According to HISS, orthorhombic WRu [Pmma] has a calculated band gap of 0.00 eV. Experiment gives WRu (phase not stated) a band gap of 0 eV (a metal, no gap).
At the PET-OMAD-S (machine-learned potential) level, In2GaAlSb4 [Cm] shows a shear modulus (Hill average) of 23.77 GPa, a Young's modulus (Hill average) of 60.68 GPa, a Poisson's ratio (Hill average) of 0.276, a Vickers hardness (empirical estimate) of 3.590 GPa, a longitudinal speed of sound in a polycrystal of 3.798 km/s and a transverse speed of sound in a polycrystal of 2.111 km/s.
According to TPSS, α-quartz SiO₂ (at 3 GPa) has a volume of 12.4 Å³/atom. In the lab, SiO2 (P3121) at ambient pressure shows a volume of 12.58 Å³/atom (diffraction).
According to PBEsol, rhombohedral LiLuC₂O₆ [R3̄] (+2.4% uniaxial strain along [0001]) has a static permittivity of 12.6.
According to LDA, trigonal MgLaNi₂Bi₂ [P3̄m1] has an energy of formation of -0.41 eV/atom.
According to BEEF-vdW, orthorhombic LaYPdGa [Amm2] has a volume of 25.6 Å³/atom.
At the GW (G₀W₀@HSE06) level, orthorhombic ordered In₀.₂₅Ga₀.₇₅P₀.₂₅Sb₀.₇₅ [Pmm2] shows a calculated smallest direct gap of 0.718 eV.
At the PBEsol level, Ba2ZrGeO6 [Fm-3m] (remark: without LO-TO splitting) shows a top optical phonon of 742 cm-1.
At the PBEsol level, tetragonal ordered In₀.₂₅Al₀.₇₅P [P4̄m2] (at 2 GPa) shows a lowest optical phonon at the zone centre (negative if imaginary) of 72.14 cm⁻¹, a mean lattice thermal conductivity at 300 K of 27.51 W/(m K), a lattice thermal conductivity across the c axis at 300 K of 32.64 W/(m K), a lattice thermal conductivity along the c axis at 300 K of 17.24 W/(m K) and a mean lattice thermal conductivity at 300 K with a single isotope of each element of 27.56 W/(m K).
According to PET-OMat-S (machine-learned potential), orthorhombic Zr₂AuGa [Pmm2] has a lowest optical phonon at the zone centre (negative if imaginary) of 40.93 cm⁻¹.
According to LAK, tetragonal HfPtAg₂ [I4/mmm] has an energy of formation of -0.32 eV/atom.
According to HSE06, monoclinic ordered LiMgAl₀.₅Ga₀.₅O₃ [C2] has a volume of 8.5 Å³/atom.
According to PET-OMAD-S (machine-learned potential), chalcopyrite CdSnAs₂ [I4̄2d] has an elastic constant C44 of 33.05 GPa, a highest zone-centre vibration of the computed cell of 222.3 cm⁻¹, a Poisson's ratio (Hill average) of 0.302, a longitudinal speed of sound in a polycrystal of 3.918 km/s, a transverse speed of sound in a polycrystal of 2.086 km/s and an elastic Debye temperature of 228.5 K. Measurements on it find a transverse speed of sound of 2.06 km/s and a Debye temperature of 234.4 K (T -> 0 K).
According to vdW-DF-cx, orthorhombic Sc₆Ni₂PdZn₃ [Cmmm] (remark: doubtful: it includes the strain energy of another functional's geometry) has an energy of mixing from Sc2NiZn and Sc2PdZn in the P4/mmm structure of 5.713 meV/atom.
At the LDA level, monoclinic Pd₃LiAg₂O₆ [P2/m] shows an energy of formation of -0.87 eV/atom.
According to r2SCAN, CsLiNiF6 [P312] (remark: doubtful) has a mean electron mass of 5.22 m_e.